Mg3TeO6 (R-3), no spin by r2SCAN meta-GGA → calculated minimum vertical gap between the valence and conduction bands 4.24 eV
Sr3Ca6Sn2GeS12 (P3m1) by HSE06 hybrid DFT → calculated minimum vertical gap between the valence and conduction bands 1.47 eV
CdTe2 (Pa-3, cubic) by HSE06 hybrid DFT → calculated minimum vertical gap between the valence and conduction bands 1.36 eV
Be3PoTe2 (Imm2, orthorhombic) by HSE06 hybrid DFT → calculated minimum vertical gap between the valence and conduction bands 2.72 eV
PtHfO4 (Imma, orthorhombic) by r2SCAN meta-GGA → calculated minimum vertical gap between the valence and conduction bands 1.71 eV
half-Heusler LiAlSi by HSE06 hybrid DFT → calculated minimum vertical gap between the valence and conduction bands 2.29 eV
Pd3RuO8 (R-3m, rhombohedral) by HSE06 hybrid DFT → calculated minimum vertical gap between the valence and conduction bands 1.49 eV
PHF4 (tetrafluorophosphorane) (P2_1/c, monoclinic) by HSE06 hybrid DFT → calculated minimum vertical gap between the valence and conduction bands 9.59 eV
CaGa2Si2As2 (R-3m, rhombohedral) by HSE06 hybrid DFT → calculated minimum vertical gap between the valence and conduction bands 1.18 eV
Cs2GeTe3 (P-1, triclinic) by HSE06 hybrid DFT → calculated minimum vertical gap between the valence and conduction bands 1.73 eV, ρ 4.13 g/cm3
MgCdS2 (P-4m2) by r2SCAN meta-GGA → calculated minimum vertical gap between the valence and conduction bands 2.63 eV
CsYHf2O6 (P-4) by r²SCAN0 → calculated minimum vertical gap between the valence and conduction bands 5.73 eV, ρ 6.00 g/cm3, E_compound − E_competing phases 77 meV per atom
Ba3Sr3Ag4Te14 (P63/m) by HSE06 hybrid DFT → calculated minimum vertical gap between the valence and conduction bands 1.35 eV
chalcopyrite beryllium silicon nitride by HSE06 hybrid DFT → calculated minimum vertical gap between the valence and conduction bands 4.88 eV, ρ 3.27 g/cm3 [measured: BeSiN2 (wurtzite, P63mc): density = 3.24 g/cm³ (X-ray density)]
pyrochlore lanthanum hafnate by HSE06 hybrid DFT → calculated minimum vertical gap between the valence and conduction bands 5.95 eV, ρ 7.95 g/cm3, E_compound − E_competing phases -66 meV per atom [measured: density = 7.84 g/cm³ (pyrochlore)]
CuMo2O7 (P2/c, monoclinic) by r²SCAN+U → calculated minimum vertical gap between the valence and conduction bands 2.26 eV
ordered InAs0.2P0.8 (I-4, tetragonal) by HSE06 hybrid DFT → calculated minimum vertical gap between the valence and conduction bands 1.21 eV
α-PbF2 (Pnma) by HSE06 hybrid DFT → calculated minimum vertical gap between the valence and conduction bands 5.78 eV [measured: PbF2 (Fm-3m): band gap = 5.84 eV (298 K, reflectance)]
SnO2 (tin dioxide) (C2/m, monoclinic) by HSE06 hybrid DFT → calculated minimum vertical gap between the valence and conduction bands 2.95 eV [measured: SnO2 (rutile, P42/mnm): band gap = 3.7 eV (0 K)]
MgFe2As2 (P-4m2, tetragonal) by r2SCAN meta-GGA → calculated minimum vertical gap between the valence and conduction bands 0.55 eV
CaPb4Se5 (P4/nmm, tetragonal) by HSE06 hybrid DFT → calculated minimum vertical gap between the valence and conduction bands 1.00 eV
ZrOS (P213) by HSE06 hybrid DFT → calculated minimum vertical gap between the valence and conduction bands 4.24 eV, calculated energy gap including spin-orbit interaction 3.47 eV
Cs3(P2O2F10)(PF6) (P-1, triclinic) by HSE06 hybrid DFT → calculated minimum vertical gap between the valence and conduction bands 6.62 eV
Ge2Sb2S7 (Fdd2) by HSE06 hybrid DFT → calculated minimum vertical gap between the valence and conduction bands 3.24 eV
Ba6HfO8 (Fm-3m) by HSE06 hybrid DFT → calculated minimum vertical gap between the valence and conduction bands 3.81 eV, calculated energy gap including spin-orbit interaction 3.74 eV
PdSeS (Cc, monoclinic) by HSE06 hybrid DFT → calculated minimum vertical gap between the valence and conduction bands 1.11 eV [measured: PdSeS (alloy, Pbca): band gap = 0.65 eV]
LiMoOCl2F3 (C2/m, monoclinic) by HSE06 hybrid DFT → calculated minimum vertical gap between the valence and conduction bands 2.59 eV
Zn2Sn2Sb3As (C2, monoclinic) by HSE06 hybrid DFT → calculated minimum vertical gap between the valence and conduction bands 0.47 eV
MgIn2SiAs4 (I-4, tetragonal) by HSE06 hybrid DFT → calculated minimum vertical gap between the valence and conduction bands 1.16 eV, ρ 4.68 g/cm3, E_compound − E_competing phases 19 meV per atom
SbNF10 (P4/n, tetragonal) by r²SCAN+rVV10 → calculated minimum vertical gap between the valence and conduction bands 5.09 eV
Cu2O (cuprous oxide) (Fd-3m, cubic) by HSE06 hybrid DFT → calculated minimum vertical gap between the valence and conduction bands 2.65 eV [measured: Cu2O (Pn-3m): band gap = 2.1 eV (direct)]
Li2TaNbRh2In2 (I-42d, tetragonal) by HSEsol → calculated minimum vertical gap between the valence and conduction bands 1.32 eV, ρ 9.92 g/cm3, E_compound − E_competing phases 11 meV per atom